* NbCoSi (space group F-43m): r2SCAN ΔEf -0.64 eV atom⁻¹
* Mg2YAl (space group Fm-3m, cubic): PBEsol density 3.171 g/cm3, average distance from each atom to its closest neighbor 3.036 Å, lattice parameter along the a axis 7.011 Å, average distance from the Mg site to its 8 nearest neighbors 3.036 Å
* TaVB4 (space group Pmma): HSE06 D(E) averaged from about 0.4 eV below to about 0.4 eV above EF 0.291 states/eV per atom, shear modulus (VRH average) 243.5 GPa, Hill-averaged Young's modulus 581.0 GPa, isotropic Poisson ratio (VRH) 0.193, polycrystalline longitudinal sound velocity 8.411 km/s, transverse wave speed cT in a polycrystalline solid 5.187 km/s
* AgLuLa2 (space group I4/mmm, tetragonal): MACE-MPA-0 (machine-learned potential) ΔEf -0.14 eV atom⁻¹
* Zn6RuIrLa8 (space group Cmmm, orthorhombic), pressure: 3 GPa: WC D(E) averaged from about 0.4 eV below to about 0.4 eV above EF 0.788 states/eV per atom
* C3H12GaN (space group R3m, rhombohedral): RS-DDH theoretical bandgap energy 8.66 eV
* ordered Zr0.25Ti1.75N (space group Amm2, orthorhombic), uniaxial strain ∥ [100]: +2.4%: LDA D(E) averaged from about 0.4 eV below to about 0.4 eV above EF 0.563 states/eV per atom
* TaSc4P5 (space group Immm, orthorhombic): SevenNet-l3i5 (machine-learned potential) V/N 18.0 Å3/atom
* SnVS3Se (space group P3m1, trigonal): HSE06+D3(BJ) theoretical bandgap energy 0.00 eV
* Ba5As2OSe (space group P4/mmm, tetragonal), using the Ba5Sb2OSe cell parameters: RS-DDH theoretical min. direct gap 1.293 eV
* MnMgTeO6 (space group P312, trigonal), pressure: 2 GPa: LDA (remark: not the ground state) V/N 10.2 Å3/atom
* L12 Pd3Fe (space group Pm-3m, cubic), uniaxial strain ∥ [110]: -2.4%: PBEsol+DMFT long-time d-shell moment in the paramagnet (maximum over sites) 2.965 Bohr magnetons, largest unscreened (instantaneous) d-shell local moment 3.076 Bohr magnetons
* AlB2-type titanium diboride (space group P6/mmm, hexagonal): SCAN V/N 8.5 Å3/atom [observed: volume 8.55 Å³/atom (diffraction)]
* AuAgIn2 (space group P3m1), at 4 GPa: r2SCAN lattice parameter along the a axis 3.121 Å, unit-cell edge length c 9.532 Å, density 11.04 g/cm3, average distance from each atom to its closest neighbor 2.878 Å, minimum first-shell distance around In 2.900 Å, largest In–ligand distance in the first coordination shell 3.282 Å
* PtY2 (space group Pnma, orthorhombic), +2% biaxial strain parallel to (100): HSE06 theoretical bandgap energy 0.00 eV
* vanadium monotelluride (VTe) (space group Cmcm, orthorhombic), +2% biaxial strain parallel to (001): PBEsol+DMFT long-time d-shell moment in the paramagnet (maximum over sites) 2.474 Bohr magnetons, largest unscreened (instantaneous) d-shell local moment 2.820 Bohr magnetons